Simulation summary

As measured, LiF (Fm-3m) has a highest zone-centre phonon of 305.2 cm⁻¹. PBE+D3 predicts that wurtzite lithium fluoride (P63mc) (remark: without LO-TO splitting) has a highest optical phonon frequency at Γ of 545 cm⁻¹.

Experiment gives TiO2 (P42/mnm) a highest zone-centre phonon of 826 cm⁻¹ (rutile, Raman). LDA predicts that rutile titanium dioxide (P42/mnm) (remark: without LO-TO splitting) has a highest optical phonon frequency at Γ of 816 cm⁻¹.

GGA-PBE predicts that tetragonal Si2GeSn (P-4m2) (remark: without LO-TO splitting) has a highest optical phonon frequency at Γ of 367 cm⁻¹.

GGA-PBEsol gives rock-salt yttrium monoselenide (+2.4% biaxial strain in the (001) plane, other dimensions held) (remark: without LO-TO splitting) a highest optical phonon frequency at Γ of 214 cm⁻¹.

PET-OMat-S (machine-learned potential) gives rhombohedral Hf2Zr2CN3 (R-3m) (remark: without LO-TO splitting) a highest optical phonon frequency at Γ of 583 cm⁻¹.

PET-OMAD-S+D3(BJ) (machine-learned potential) predicts that hexagonal AlGa3B4N4Sb4 (P-6m2) (remark: without LO-TO splitting) has a highest optical phonon frequency at Γ of 935 cm⁻¹.

PET-OMAD-S (machine-learned potential) gives half-Heusler MgAuSn (remark: without LO-TO splitting) a highest optical phonon frequency at Γ of 212 cm⁻¹.

Experiment gives unstrained SrTiO3 (cubic perovskite, Pm-3m) a highest zone-centre phonon of 546 cm⁻¹ (earlier experimental reports). GGA-PBE gives cubic SrTiO3 (Pm-3m) (+4.5% biaxial strain in the (001) plane, other dimensions held) (remark: without LO-TO splitting) a highest optical phonon frequency at Γ of 462 cm⁻¹.

PBE+D3(BJ) gives trigonal WMoS2Se2 (P3m1) (remark: without LO-TO splitting) a highest optical phonon frequency at Γ of 439 cm⁻¹.

vdW-DF2 gives rhombohedral InAlO3 (R3m) (remark: without LO-TO splitting) a highest optical phonon frequency at Γ of 602 cm⁻¹.

PET-MAD-S 1.6 (machine-learned potential) predicts that PbAl2 (Immm) (remark: without LO-TO splitting) has a highest optical phonon frequency at Γ of 304 cm⁻¹.

MEAM (force field) gives cubic Ni3Pd (Fm-3m) (remark: without LO-TO splitting) a highest optical phonon frequency at Γ of 276 cm⁻¹.

Experimentally, GaAs (P63mc) has a highest zone-centre phonon of 267 cm⁻¹ (nanostructure, Raman scattering at room temperature). SevenNet-0 (machine-learned potential) gives wurtzite gallium arsenide (-0.8% uniaxial strain along [1-100]) (remark: without LO-TO splitting) a highest optical phonon frequency at Γ of 221 cm⁻¹.

Experiment gives ZnO (P63mc) a highest zone-centre phonon of 552 cm⁻¹ (the silent B1 mode, at 10 K, by inelastic neutron scattering, on a single crystal). GGA-PBE predicts that ZnO (P6422) (remark: without LO-TO splitting) has a highest optical phonon frequency at Γ of 536 cm⁻¹.

GGA-PBEsol predicts that orthorhombic Ta3VO10 (Amm2) (+1.5% shear strain between [001] and [100]) (remark: without LO-TO splitting) has a highest optical phonon frequency at Γ of 1015 cm⁻¹.

When Pr2MgSnO6 (P21/c) is measured, the highest zone-centre phonon is 660.1 cm⁻¹ (polycrystal, 295 K, Raman). MACE-MPA-0 (machine-learned potential) predicts that tetragonal Pr2MgSnO6 (P4/mmm) (remark: without LO-TO splitting) has a highest optical phonon frequency at Γ of 804 cm⁻¹.

LDA gives hexagonal SiGeC2 (P-6m2) (remark: without LO-TO splitting) a highest optical phonon frequency at Γ of 960 cm⁻¹.

GFN1-xTB (tight binding) gives a free-standing 2D crystal of WSSe (+0.75% biaxial strain in its plane) (remark: without LO-TO splitting) a highest optical phonon frequency at Γ of 418 cm⁻¹.

SevenNet-0 (machine-learned potential) predicts that hexagonal Pb2Bi (P6/mmm) (remark: without LO-TO splitting) has a highest optical phonon frequency at Γ of 56 cm⁻¹.

MS2 gives tetragonal tungsten diarsenide (WAs2) (I4/mmm) (remark: without LO-TO splitting) a highest optical phonon frequency at Γ of 202 cm⁻¹.

GGA-PBEsol gives cubic TiPtSi (F-43m) (remark: without LO-TO splitting) a highest optical phonon frequency at Γ of 295 cm⁻¹.

GGA-PBE predicts that GaSc3N4 (Pmm2) (at 2 GPa) (remark: without LO-TO splitting) has a highest optical phonon frequency at Γ of 653 cm⁻¹.

GGA-PBEsol gives cubic Cu4NCl (P-43m) (remark: without LO-TO splitting) a highest optical phonon frequency at Γ of 692 cm⁻¹.

LDA predicts that trigonal Mg3S2Se (P-3m1) (-1% biaxial strain in the (11-20) plane) (remark: without LO-TO splitting) has a highest optical phonon frequency at Γ of 378 cm⁻¹.

SevenNet-0 (machine-learned potential) predicts that tetragonal HfZr2SiO8 (P-4m2) (remark: without LO-TO splitting) has a highest optical phonon frequency at Γ of 710 cm⁻¹.

GGA-PBEsol predicts that rock-salt erbium arsenide (remark: without LO-TO splitting) has a highest optical phonon frequency at Γ of 168 cm⁻¹.

r²SCAN gives Cu2InAlO4 (P-3m1) (remark: without LO-TO splitting) a highest optical phonon frequency at Γ of 762 cm⁻¹.

r²SCAN gives B2 CoGa (Pm-3m) (remark: without LO-TO splitting) a highest optical phonon frequency at Γ of 245 cm⁻¹.

PET-OMAD-S (machine-learned potential) gives rhombohedral Bi3Sb2Te5 (R-3m) (remark: without LO-TO splitting) a highest optical phonon frequency at Γ of 116 cm⁻¹.

MACE-MPA-0 (machine-learned potential) predicts that rhombohedral ZrSi6C7 (R3m) (remark: without LO-TO splitting) has a highest optical phonon frequency at Γ of 853 cm⁻¹.

GGA-PBEsol gives trigonal ScInAl2N4 (P3m1) (remark: without LO-TO splitting) a highest optical phonon frequency at Γ of 752 cm⁻¹.

GGA-PBEsol predicts that gamma titanium aluminide (remark: without LO-TO splitting) has a highest optical phonon frequency at Γ of 309 cm⁻¹.